formula, space group, system, experiment, method, remark, result
D024 HfPd3, -, -, volume = 15.57 Å³/atom (diffraction), PBEsol, -, volume 15.4 Å³ per atom
monoclinic Ba2TiO4, -, -, -, HSE06, -, lattice constant a 6.164 Å; lattice constant b 7.672 Å; lattice constant c 11.878 Å; cell angle β 117.43 degrees
1T-TiSe2, -, -, -, revPBE, it relaxed far from the starting structure; without LO-TO splitting, highest zone-center phonon 287 cm⁻¹
cobalt iron silicide (Co2FeSi), "Fm-3m, No. 225", -, "formation enthalpy = -154 kJ/mol (powder, 298 K, high-temperature direct synthesis calorimetry)", "PET-OMATPES (a learned potential that was trained on r2SCAN), at its own relaxed structure and not DFT's", -, formation energy -0.43 eV per atom
VOCl, Pmmn, -, "ordered moment = 1.3 μB (for V, 2 K, neutron powder diffraction)", PBE, -, spin moment of V 1.47 μB
praseodymium arsenide (PrAs), "Fm-3m, No. 225", -, "formation enthalpy = -73.4 kcal/mol, or -1.59 eV/atom (NaCl structure)", r2SCAN+D3, -, formation energy -1.78 eV per atom
iron titanium oxide (Fe2TiO4), "Imma, No. 74", -, Fe2TiO4 (Fd-3m): band gap = 2.12 eV, HSE06+D3, D3 may have made this false, theoretical least direct gap 1.36 eV
cesium cadmium tin selenide (Cs2CdSn3Se8), "P212121, No. 19", r2SCAN+rVV10 optimized structure, band gap = 2.16 eV (orthorhombic), r2SCANh, -, theoretical band gap 2.07 eV
Cd4As2Br3, "Pa-3, No. 205", -, "volume = 27.95 Å³/atom (150 K, diffraction)", vdW-DF-cx, -, volume 27.8 Å³ per atom
gallium vanadium sulfide (GaV4S8), "F-43m, No. 216", -, "a = 9.661 Å (300 K, X-ray powder diffraction)", r²SCAN, -, lattice constant a 9.715 Å
zinc-blende AlAs, -, -, a = 5.66 Å (298 K), r2SCANh, -, lattice constant a 5.670 Å
scheelite-type BaWO4, -, -, -, r2SCAN+rVV10, -, theoretical least direct gap 5.27 eV
karrooite (MgTi2O5), -, at the r²SCAN equilibrium geometry, band gap = 3.4 eV (pseudobrookite), r2SCAN0, -, theoretical band gap 5.56 eV
ScNi2 intermetallic, "Fd-3m, No. 227", -, volume = 13.72 Å³/atom (diffraction), PBE+D3, -, volume 13.2 Å³ per atom
tetragonal TlSe, -, -, band gap = 0.74 eV (298 K), HSE06+D3, -, theoretical band gap 0.32 eV
Pb5Ge3O11, P3, -, "shear modulus = 23.82 GPa (trigonal, single crystal, 298 K, Hill average of single-crystal constants, adiabatic, ultrasonic pulse), Poisson's ratio = 0.248 (trigonal, single crystal, 298 K, Hill average of single-crystal constants, adiabatic, resonance), C11 = 68 GPa (298 K, ultrasonic), C12 = 25.2 GPa (298 K, ultrasonic pulse superposition), C13 = 17.9 GPa (298 K, ultrasonic pulse superposition)", PBEsol, -, isotropic shear modulus 21.1 GPa; isotropic Young's modulus 53.2 GPa; isotropic Poisson's ratio 0.260; elastic constant C11 65.4 GPa; elastic constant C12 26.3 GPa; elastic constant C13 16.8 GPa